DFT results

1. YHf2H6 [I4/mmm]: DFT-r2SCAN maximum phonon frequency ω_max at the Gamma point (no NAC) 1320 cm^-1, frequency of the lowest-lying optical mode 90 cm^-1, vibrational frequency of hydrogen moving in phase with its own copies 1172 cm^-1
2. NaBC4O8 [No. 121]: DFT-r2SCAN maximum phonon frequency ω_max at the Gamma point (no NAC) 1814 cm^-1, dominant Raman peak position (120–400 cm⁻¹ window) 155 cm^-1, Raman efficiency of the most intense line between 120 and 400 cm⁻¹ 35.6 10⁻⁹ per cm and steradian, Raman efficiency summed over all non-longitudinal modes between 120 and 400 cm⁻¹ 69.9 10⁻⁹ per cm and steradian, area of the dominant Raman band in the 120–400 cm⁻¹ window normalised to the whole-spectrum area 10 %
3. LiY2Pb6 [No. 225]: DFT-r2SCAN maximum phonon frequency ω_max at the Gamma point (no NAC) 352 cm^-1, frequency of the lowest-lying optical mode 32 cm^-1, vibrational frequency of yttrium moving in phase with its own copies 75 cm^-1
4. Zr4H15 [I-43d]: DFT-r2SCAN maximum phonon frequency ω_max at the Gamma point (no NAC) 1515 cm^-1, frequency of the lowest-lying optical mode 120 cm^-1, vibrational frequency of hydrogen moving in phase with its own copies 1095 cm^-1
5. NaSn2As2 [R-3m]: DFT-r2SCAN maximum phonon frequency ω_max at the Gamma point (no NAC) 211 cm^-1, frequency of the lowest-lying optical mode 26 cm^-1, vibrational frequency of sodium moving in phase with its own copies 121 cm^-1 [experiment: highest zone-centre phonon = 228 cm⁻¹ (rhombohedral layered Zintl phase, polarized Raman)]
6. SrGa3Sn [No. 107]: DFT-r2SCAN maximum phonon frequency ω_max at the Gamma point (no NAC) 195 cm^-1, frequency of the lowest-lying optical mode 50 cm^-1, vibrational frequency of strontium moving in phase with its own copies 75 cm^-1
7. L12 HoAl3: DFT-r2SCAN maximum phonon frequency ω_max at the Gamma point (no NAC) 286 cm^-1, frequency of the lowest-lying optical mode 180 cm^-1, root-mean-square vibrational frequency 213 cm^-1
8. Ag2AlIO6 [No. 146]: DFT-r2SCAN maximum phonon frequency ω_max at the Gamma point (no NAC) 680 cm^-1, position of the strongest IR band 533 cm^-1, IR intensity ratio I_max/ΣI 46 %, integrated intensity of the strongest infrared band 2531 km/mol per formula unit, total integrated infrared absorption intensity per unit volume 43.35 km/mol per Å³
9. perovskite CaCoH3: DFT-r2SCAN maximum phonon frequency ω_max at the Gamma point (no NAC) 1374 cm^-1, frequency of the lowest-lying optical mode 202 cm^-1, vibrational frequency of hydrogen moving in phase with its own copies 1031 cm^-1
10. Li2SbO(PO4) [No. 130], window: 120 400: DFT-r2SCAN maximum phonon frequency ω_max at the Gamma point (no NAC) 1111 cm^-1
11. RbOCN [No. 62]: DFT-r2SCAN maximum phonon frequency ω_max at the Gamma point (no NAC) 2286 cm^-1, strongest Raman mode frequency 113 cm^-1, Raman efficiency of the most intense line above 50 cm⁻¹ 67.3 10⁻⁹ per cm and steradian, total Raman scattering efficiency above 50 cm⁻¹ (excluding LO modes) 299.6 10⁻⁹ per cm and steradian, area of the strongest Raman peak normalized to the total area above 50 cm⁻¹ (LO phonons omitted) 22 %
12. LiCa2C3H [No. 127]: DFT-r2SCAN maximum phonon frequency ω_max at the Gamma point (no NAC) 1760 cm^-1, position of the strongest IR band 1760 cm^-1, IR intensity ratio I_max/ΣI 33 %, integrated intensity of the strongest infrared band 3586 km/mol per formula unit, total integrated infrared absorption intensity per unit volume 125.00 km/mol per Å³
13. KRh2P2 [No. 139]: r2SCAN+rVV10 maximum phonon frequency ω_max at the Gamma point (no NAC) 397 cm^-1, frequency of the lowest-lying optical mode 106 cm^-1, vibrational frequency of potassium moving in phase with its own copies 112 cm^-1
14. Li2Al [No. 63]: DFT-r2SCAN maximum phonon frequency ω_max at the Gamma point (no NAC) 404 cm^-1, frequency of the lowest-lying optical mode 112 cm^-1, root-mean-square vibrational frequency 281 cm^-1
15. ThCoH6 [No. 166]: DFT-r2SCAN maximum phonon frequency ω_max at the Gamma point (no NAC) 1643 cm^-1, frequency of the lowest-lying optical mode 151 cm^-1, vibrational frequency of hydrogen moving in phase with its own copies 1133 cm^-1
16. Ca(OH)Cl [No. 186]: r2SCAN+rVV10 maximum phonon frequency ω_max at the Gamma point (no NAC) 3745 cm^-1, position of the strongest IR band 653 cm^-1, IR intensity ratio I_max/ΣI 32 %, integrated intensity of the strongest infrared band 463 km/mol per formula unit, total integrated infrared absorption intensity per unit volume 22.99 km/mol per Å³
17. BaPd2AsP [No. 139]: DFT-r2SCAN maximum phonon frequency ω_max at the Gamma point (no NAC) 281 cm^-1, frequency of the lowest-lying optical mode 68 cm^-1, vibrational frequency of barium moving in phase with its own copies 98 cm^-1
18. half-Heusler YPdBi [No. 216]: DFT-r2SCAN maximum phonon frequency ω_max at the Gamma point (no NAC) 158 cm^-1
19. CsOCN [No. 46]: DFT-r2SCAN maximum phonon frequency ω_max at the Gamma point (no NAC) 2199 cm^-1, dominant Raman peak position (120–400 cm⁻¹ window) 143 cm^-1, Raman efficiency of the most intense line between 120 and 400 cm⁻¹ 73.6 10⁻⁹ per cm and steradian, Raman efficiency summed over all non-longitudinal modes between 120 and 400 cm⁻¹ 78.4 10⁻⁹ per cm and steradian, area of the dominant Raman band in the 120–400 cm⁻¹ window normalised to the whole-spectrum area 17 %
20. CsSrCl3 [Cmcm]: r2SCAN+rVV10 maximum phonon frequency ω_max at the Gamma point (no NAC) 235 cm^-1, strongest Raman mode frequency 96 cm^-1, Raman efficiency of the most intense line above 50 cm⁻¹ 20.7 10⁻⁹ per cm and steradian, total Raman scattering efficiency above 50 cm⁻¹ (excluding LO modes) 61.7 10⁻⁹ per cm and steradian, area of the strongest Raman peak normalized to the total area above 50 cm⁻¹ (LO phonons omitted) 34 %
21. double perovskite Cs2NaScCl6 [No. 225]: r2SCAN+rVV10 maximum phonon frequency ω_max at the Gamma point (no NAC) 304 cm^-1, dominant Raman peak position (120–400 cm⁻¹ window) 147 cm^-1, Raman efficiency of the most intense line between 120 and 400 cm⁻¹ 115.0 10⁻⁹ per cm and steradian, Raman efficiency summed over all non-longitudinal modes between 120 and 400 cm⁻¹ 171.6 10⁻⁹ per cm and steradian, area of the dominant Raman band in the 120–400 cm⁻¹ window normalised to the whole-spectrum area 61 % [experiment: highest zone-centre phonon = 294 cm⁻¹ (Raman spectroscopy)]
22. Rb2(N3)I [No. 139]: r2SCAN+rVV10 maximum phonon frequency ω_max at the Gamma point (no NAC) 2111 cm^-1, dominant Raman peak position (120–400 cm⁻¹ window) 161 cm^-1, Raman efficiency of the most intense line between 120 and 400 cm⁻¹ 445.4 10⁻⁹ per cm and steradian, Raman efficiency summed over all non-longitudinal modes between 120 and 400 cm⁻¹ 445.4 10⁻⁹ per cm and steradian, area of the dominant Raman band in the 120–400 cm⁻¹ window normalised to the whole-spectrum area 80 %
23. Ti2Rh [No. 139]: DFT-r2SCAN maximum phonon frequency ω_max at the Gamma point (no NAC) 353 cm^-1, frequency of the lowest-lying optical mode 174 cm^-1, root-mean-square vibrational frequency 203 cm^-1
24. NaReO4 [No. 88]: DFT-r2SCAN maximum phonon frequency ω_max at the Gamma point (no NAC) 991 cm^-1, dominant Raman peak position (700–1400 cm⁻¹ window) 985 cm^-1, Raman efficiency of the most intense line between 700 and 1400 cm⁻¹ 292.0 10⁻⁹ per cm and steradian, Raman efficiency summed over all non-longitudinal modes between 700 and 1400 cm⁻¹ 368.5 10⁻⁹ per cm and steradian, area of the dominant Raman band in the 700–1400 cm⁻¹ window normalised to the whole-spectrum area 37 %